Simulation summary

compound	symmetry	system	theory	remark	result	experiment
Ni4SiGe3	Pm	at 3 GPa	DFT (PBEsol)	-	mean atomic volume 12.6 A^3/atom	-
Li₂O₆SbTa	R3̄, No. 148	-	PBE0@PBE	-	theoretical band gap 5.69 eV	-
GaInAl2N4	P4/mmm	-	DFT (PBE)	-	theoretical band gap 1.20 eV	-
GaInSe₃	R3c, No. 161	-	LAK	-	theoretical band gap 0.00 eV	-
GaAs (gallium arsenide)	Pa3̄, No. 205	fixed InAs cell	GFN1-xTB (tight binding)	-	longitudinal sound velocity vl (polycrystalline) 3.641 km s⁻¹; polycrystalline transverse sound velocity 2.109 km s⁻¹; Debye temperature (elastic) 241.5 K	unstrained GaAs (F-43m): longitudinal speed of sound = 5.24 km/s, transverse speed of sound = 3.35 km/s (single crystal, 300 K, piezoelectrically active shear mode), Debye temperature = 345 K (calorimetric, low-temperature T^3 limit of the heat capacity)
δ′-dititanium nitride	-	under biaxial strain of +3% in the (001) plane	DFT (PBE)	-	theoretical band gap 0.00 eV	-
CoPd	Pm, No. 6	shear strain of +6.75% between the [001] and [010] directions	DFT (PBEsol)	-	mean nearest-neighbour distance 2.491 angstrom; min. Co–1NN distance 2.418 angstrom; longest Co bond length in the first coordination shell 2.818 angstrom	-
AlBa₂O₆Os	Fm3̄m, No. 225	-	MACE-MPA-0 (machine-learned potential)	not the ground state	mean atomic volume 12.8 A^3/atom	-
MoS₂Se₂W	P6̄m2, No. 187	+1% biaxial strain in (0001), no Poisson relaxation	HSE06@PBE	-	theoretical band gap 0.97 eV	MoS2Se2W (alloy, P63/mmc): optical gap = 1.74 eV (nanostructure, UV-Vis absorbance)
Sr2ZrTiO6	Amm2	-	DFT (PBE)	-	heat of formation -3.20 eV/atom	-
ZrTiO4	P2/c	+2% biaxial strain in the (010) plane	BLYP	-	theoretical band gap 2.82 eV	unstrained ZrTiO4 (alloy, Pbcn): band gap = 3.65 eV (diffuse reflectance at room temperature)
Ni₃Sb	Pm3̄m, No. 221	-	DFT-LDA	without LO-TO splitting	highest phonon wavenumber at q = 0 (without LO–TO splitting) 261 cm⁻¹	-
Y2GeSnO7	Cm	-0.75% biaxial strain in the (010) plane	optB88-vdW	doubtful: it includes the strain energy of another functional's geometry	strain energy 0.666 meV per atom	-
Cu₇InO₄	P2/m, No. 10	4 GPa	DFT (PBEsol)	-	longest O bond length in the first coordination shell 1.853 angstrom; dilatation ΔV/V -5.143 %	-
SSeSn	P3m1, No. 156	P3m1 ordering, 20% unlike pairs	DFT-LDA	-	mean atomic volume 23.0 A^3/atom	-
CsNaTe	P4/nmm, No. 129	-	PBE+SOC	without LO-TO splitting	highest phonon wavenumber at q = 0 (without LO–TO splitting) 177 cm⁻¹	-
MoS₄W	P6̄m2, No. 187	-	GFN1-xTB (tight binding)	doubtful: it relaxed to a cell whose proportions differ from the given one's by over 8%	electron effective mass 0.85 m₀	-
SnGeSi	C2/m	-	DFT (PBEsol)	-	mean atomic volume 25.3 A^3/atom	-
CNZr₂	R3̄m, No. 166	under biaxial strain of +1.5% in the (0001) plane	PBE+SOC	-	DOS within ~0.2 eV of EF 0.252 states/eV per atom; average electron speed at the Fermi level 7.957 10⁵ m/s	-
PdTaNbS6	-	sheet, +3% biaxial strain in its plane	DFT (PBEsol)	-	mean nearest-neighbour distance 2.410 angstrom; thickness between the outermost atoms 3.542 angstrom; min. Nb–1NN distance 2.481 angstrom; longest Nb bond length in the first coordination shell 2.617 angstrom	-
GaInSe₆Y₂	P6̄m2, No. 187	16 GPa	SCAN	-	theoretical band gap 0.20 eV	-
Ge7C	P3m1	-	DFT (PBEsol)	-	density ρ 5.364 g/cm3; mean nearest-neighbour distance 2.287 angstrom; a 3.830 angstrom; unit cell dimension c 12.68 angstrom; average C-site bond length (4 nearest neighbors) 2.212 angstrom	-
PtS₂Se₂Ti	C2/m, No. 12	-	optB88-vdW	doubtful	DOS within ~0.2 eV of EF 0.191 states/eV per atom	-
AsGaP₂Se₆	P2₁, No. 4	-	DFT-LDA	-	electron effective mass 0.64 m₀	-